First-principles data

When Sc2MnTiO6 in R3 is calculated with DFT (PBEsol), the maximum spin magnetic moment on a single atom is 4.019 Bohr magnetons.
When a neutral Ru-on-Ni antisite (Ru_Ni) in BaNiRuGe2 in I-4m2 (25-atom cell) is calculated with DFT (r2SCAN), the mean density of states in a window of roughly ±0.4 eV centred on EF is 0.393 states/eV per atom.
When Bi on the Al site in A15 Mo3Al in Pm-3n (1 out of 8) is calculated with hybrid DFT (HSE06), the mean density of states in a window of roughly ±0.4 eV centred on EF is 0.397 states/eV per atom.
When TiMoN in I41md is calculated with MACE-MPA-0 (machine-learned potential), the E_f is -0.88 eV/atom.
When a (110)-oriented Ti2Cr2C3 surface in C2/m (11.3 Å film) is calculated with DFT (PBEsol), the surface energy per unit area is 3.23 J/m2.
We ran DFT (r2SCAN) on a P dopant on a C site (P_C) (next to 6 Zr) in HfZr3C2 in P-3m1 (1 in 12) and found that its unit cell dimension a is 6.683 Å, its lattice constant c is 5.417 Å, its average distance from the dopant site to its 6 nearest neighbors is 2.488 Å and its change in cell volume per atom is 1.657 %.
When a (010) film of PdNi2P (about 8 Å thick (on the ordered crystal's own axes), with Rh for the outermost Pd) is calculated with hybrid DFT (HSE06), the E_vac − EF is 4.54 eV.
We ran DFT (r2SCAN) on a neutral Ni-on-Mn antisite (Ni_Mn) in MnRuNiAl in F-43m (32-atom cell, from the pure elements) and found that its E_f is 0.73 eV.
We ran PET-OMat-S (machine-learned potential) on Cs2GeBrCl4I in I4mm and found that its E_f is -1.43 eV/atom.
When V2CS in R-3m is calculated with DFT (PBEsol), the unit cell dimension a is 3.047 Å, the lattice constant c is 16.53 Å, the ρ is 5.472 g/cm3, the average nearest-neighbor distance ⟨dNN⟩ is 2.139 Å and the shortest interatomic distance is 2.025 Å.
When a 2D form of MgSn7O8 in Amm2 (2 layers) is calculated with sX-LDA (remark: doubtful), the CBM depth below vacuum is 2.96 eV.
We ran r2SCAN+rVV10 on Fe substituting for Cu in BaYCuNiO5 in P4mm (1 in 4) (remark: doubtful: it includes the strain energy of another functional's geometry) and found that its energy of substitution is -3.75 eV.
We ran hybrid DFT (HSE06) on a thin film exposing the (10-10) face of Ca2Pd4InSn (about 8 Å thick) and found that its E_vac − EF is 3.38 eV.
When trilithium arsenide in P63/mmc is calculated with PBEsol+D3(BJ), the cell volume per atom is 15.0 Å³/atom. In the lab, Li3As (P63/mmc) shows a volume of 16.27 Å³/atom (diffraction).
We ran SevenNet-0 (machine-learned potential) on Sr4Ni4Sn2Si5Ge in Cm and found that its E_f is -0.53 eV/atom.
We ran DFT (r2SCAN) on a Se dopant on a P site (Se_P) (site 2 of 2) in Al2NP in P3m1 (1 in 8) and found that its energy of substitution is 0.43 eV.
We ran SCAN+rVV10 on a neutral Te-on-S antisite (site 1 of 2) in Sn4S6SeTe in R3m (24-atom cell, from the pure elements) (remark: doubtful: it includes the strain energy of another functional's geometry) and found that its E_f is 0.91 eV.
We ran MS-PBEl on a Sn dopant on a Bi site (Sn_Bi) in a sheet of CuZnBi (1 in 8) (remark: doubtful: it includes the strain energy of another functional's geometry) and found that its energy of substitution is 0.17 eV.
When a (110)-oriented CuGeP2 surface in I-42d (3.7 Å film) is calculated with r2SCAN+D3(BJ), the mean density of states in a window of roughly ±0.2 eV centred on EF is 0.609 states/eV per atom.
When a Pb dopant on an As site (Pb_As) in LaPtAs in P63/mmc (1 in 12) is calculated with DFT (r2SCAN), the energy of substitution is 1.93 eV.
We ran DFT (r2SCAN) on a Cd dopant on an Al site (Cd_Al) in W2MoAl in P42/mmc (1 in 8) and found that its energy of substitution is 2.47 eV.
We ran hybrid DFT (HSE06) on a (100)-oriented ZrSnO4 surface in I-4m2 (4.0 Å film) and found that its average nearest-neighbor distance ⟨dNN⟩ is 1.979 Å, its z_max − z_min of the slab's atomic positions is 3.375 Å and its shortest interatomic distance is 1.918 Å.
We ran DFT (r2SCAN) on the (110) surface of ThIrBi in F-43m (4.8 Å film) and found that its IP is 3.44 eV.
We ran DFT (r2SCAN) on the (110) surface of Rh2NiGe in Fm-3m (6.2 Å film) and found that its mean density of states in a window of roughly ±0.2 eV centred on EF is 0.596 states/eV per atom, its spin polarization ratio near the Fermi energy is -44.19 % and its maximum spin magnetic moment on a single atom is 1.096 Bohr magnetons.
When BaCuCoF6 in C2 is calculated with PBEsol+DMFT, the highest long-lived on-site d-electron moment in the paramagnetic (PM) phase is 2.927 Bohr magnetons and the largest instantaneous d-shell moment m_inst is 2.939 Bohr magnetons.
When a thin film exposing the (110) face of NbAu2Ag (about 8 Å thick, with Cu for the outermost Ag) is calculated with DFT (PBEsol), the E_vac − EF is 4.58 eV.
When VCrCl4I2 in C2/m is calculated with HSE12 (remark: not the ground state), the calculated Eg is 2.26 eV.
We ran PBEsol+DMFT on CoVS3 in P21/m and found that its highest long-lived on-site d-electron moment in the paramagnetic (PM) phase is 0.476 Bohr magnetons, its largest instantaneous d-shell moment m_inst is 1.877 Bohr magnetons and its m*/m_band is 1.444.
We ran PBEsol+DMFT on a (11-20)-oriented TaFeGe surface in P63mc (4.1 Å film) and found that its highest long-lived on-site d-electron moment in the paramagnetic (PM) phase is 2.160 Bohr magnetons and its largest instantaneous d-shell moment m_inst is 2.516 Bohr magnetons.
We ran DFT (r2SCAN) on a (100)-oriented Ca2Pd2Ag surface in Immm (6.7 Å film) and found that its E_vac − EF is 3.45 eV.
When a (110)-oriented ruthenium monoboride surface in I41md (9.0 Å film) is calculated with rev-vdW-DF2, the calculated Eg is 0.00 eV.
When the (001) surface of Ni4Au3 in I4/mmm (12.1 Å film) is calculated with DFT (r2SCAN), the mean density of states in a window of roughly ±0.2 eV centred on EF is 0.807 states/eV per atom, the spin polarization ratio near the Fermi energy is -65.11 % and the maximum spin magnetic moment on a single atom is 0.814 Bohr magnetons.